Simulation summary

formula, space group, system, functional, remark, result, experimental value
orthorhombic Rh2Ni, "Immm, no. 71", -, PBEsol, -, density of states within about 0.2 eV of the Fermi level 1.680 states/eV per atom; mean Fermi velocity 2.755 10⁵ m/s, -
SnHf2S3Se3, -, "two-dimensional structure, -3% equibiaxial in-plane strain", r²SCAN, -, "hole mass (harmonic mean over directions) 0.235 m_e; energy relative to the unstrained cell 22.91 meV/atom; mean in-plane stress, positive in tension -3.179 N/m", -
HfNb3O8, Cmmm, -0.8% uniaxial strain along [100], PBE, -, density of states within about 0.4 eV of the Fermi level 0.560 states/eV per atom, -
Sr2TiSnO6, I4/m, -, vdW-DF-C09, -, computed smallest direct gap 2.900 eV, -
trigonal tellurium, -, -0.5% [1-100] uniaxial strain, r²SCAN+D4, -, volume 35 Å³/atom, unstrained Te (P3221): volume = 33.77 Å³/atom (diffraction)
trigonal SnGe7Pb4, "P3m1, no. 156", -, PET-MAD-S 1.6 (machine-learned potential), -, lowest optical phonon at the zone centre (negative if imaginary) 20.93 cm⁻¹, -
tetragonal In2PAs, "P-4m2, no. 115", -, r²SCAN, -, energy relative to the P3m1 structure -6.33 meV/atom, -
orthorhombic NiCo2Ta, "Pmm2, no. 25", -, PBE, -, density 11.82 g/cm³; mean distance to the nearest neighbour 2.469 Å; lattice constant a 2.735 Å; lattice constant b 3.517 Å; lattice constant c 5.222 Å; mean distance from the Ta site to its 12 nearest neighbours 2.648 Å, -
trigonal HgCdSe2, "P3m1, no. 156", -, PBEsol, -, volume 29 Å³/atom, -
trigonal Ge3Sn, "P-3m1, no. 164", -0.8% (0001) biaxial strain, PBE, -, volume 27 Å³/atom, -
orthorhombic Pb2Cs2Br3I3, "Pmm2, no. 25", -, r²SCAN, doubtful: it includes the strain energy of another functional's geometry, formation energy -1.4 eV/atom, -
RbAgS, P4/nmm, -, PBEsol+D3(BJ), -, hole mass (harmonic mean over directions) 0.783 m_e; shear modulus (Hill average) 17.63 GPa; Young's modulus (Hill average) 46.34 GPa; elastic constant C11 71.14 GPa; elastic constant C12 20.05 GPa, -